Calculated properties

compound; symmetry; case; experimental value; method; remark; result
(100) Cu2Y2O5 surface; C2/m; 11.5-Å-thick slab; -; HSE06; -; calculated band gap 0.00 eV
β-ZrSi; Cmcm; Co_Si defect, 1/12 substitution; -; r2SCAN+rVV10; -; density of states within about 0.4 eV of the Fermi level 0.442 states/eV per atom
(11-20) ordered InP0.6As0.4 surface; R-3m; 5.8-Å-thick slab; InP0.6As0.4 (alloy, F-43m): band gap 0.93 eV (film, 4 K, photoluminescence); HSE06; -; calculated band gap 0.00 eV
(110) AlRuVTa surface; F-43m; 8.7-Å-thick slab; -; r2SCAN; -; net moment 0.59 μB/atom
(100) Ir2SrAs2 surface; I4/mmm; 8.1-Å-thick slab; -; r2SCAN+SOC; doubtful: it includes the strain energy of another functional's geometry; surface energy 0.89 J/m2
PdTa2C; R-3m; neutral N_i defect, 28 atoms per supercell, pure elements as reference; -; PBEsol; -; defect formation energy -0.29 eV
Sn4InCu2Au; P-3m1; -; -; vdW-DF-cx; -; density of states within about 0.4 eV of the Fermi level 0.416 states/eV per atom
(110) AlRu4Ta2Ti surface; P4/mmm; 10.9-Å-thick slab; -; HSEsol; doubtful: it includes the strain energy of another functional's geometry; surface energy 2.69 J/m2
Cu5Zn2Al; I4/mmm; -; -; PBEsol; -; density of states within about 0.2 eV of the Fermi level 0.270 states/eV per atom
HfSc2Mg; P4/mmm; neutral V_Sc defect, supercell of 48 atoms; -; r2SCAN; -; density of states within about 0.4 eV of the Fermi level 0.974 states/eV per atom
SnTe2; I4/mmm; Bi substituting for Sn, 1 in 10; -; rev-vdW-DF2; -; density of states within about 0.4 eV of the Fermi level 0.572 states/eV per atom
Zn7S4Se3; R3; Cl_Se defect, 1/6 substitution; -; AM05; doubtful: it includes the strain energy of another functional's geometry; substitution energy 1.55 eV
YWN3; C2/m; (010) surface, 3.6 Å film; -; HSE06; -; ionization energy 5.70 eV
Mn8Ta3Ti; P3m1; neutral V_Mn defect (site 1 of 4), supercell of 36 atoms; -; PBEsol; doubtful; net spin moment of the cell 0.000 μB
TiPt4Si3; Cmm2; -; -; PET-OMat-S (machine-learned potential); doubtful: the cells may differ in a second way, such as a distortion that only some of them made, so their differences needn't come from the stated change; energy of formation -0.59 eV/atom
La3Pd; Cmcm; neutral Pd vacancy, 24-atom cell, Pd-rich; -; HSE06; doubtful: it includes the strain energy of another functional's geometry; defect formation energy 2.19 eV
Ag5LaF8; I-4m2; -; -; PBEsol; -; "elastic constant C13 72.64 GPa; elastic constant C33 143.1 GPa; elastic constant C44 6.96 GPa; Poisson's ratio (Hill average) 0.436"
FeNaSe2O8; C2/m; -; -; HLE16; -; largest spin moment on one atom 4.037 μB
ordered GeSe0.4Te0.6; Cm; neutral V_Ge defect (site 4 of 5), 30 atoms per supercell, pure elements as reference; -; PET-OMAD-S (machine-learned potential); -; defect formation energy 0.26 eV
PtIr4V5; P4/mmm; -; -; SevenNet-l3i5 (machine-learned potential); -; lowest optical phonon at the zone centre (negative if imaginary) 42.76 cm⁻¹
Y2ZnAl; P4/mmm; neutral H interstitial, 32-atom cell, from the pure elements; -; PBEsol; -; defect formation energy -0.41 eV
AlMo4Nb5; P4/mmm; -; -; PBEsol; -; lowest optical phonon at the zone centre (negative if imaginary) 53.89 cm⁻¹
Al2Zn2Ca; -; (100)-oriented film, ≈8 Å thick, Al → Ga substitution at the outermost Al sites; -; LDA; doubtful; density of states within about 0.2 eV of the Fermi level 0.437 states/eV per atom
(110) Al5Ni2RhRu2 surface; P4mm; 8.4-Å-thick slab; -; PBEsol; -; surface energy 2.16 J/m2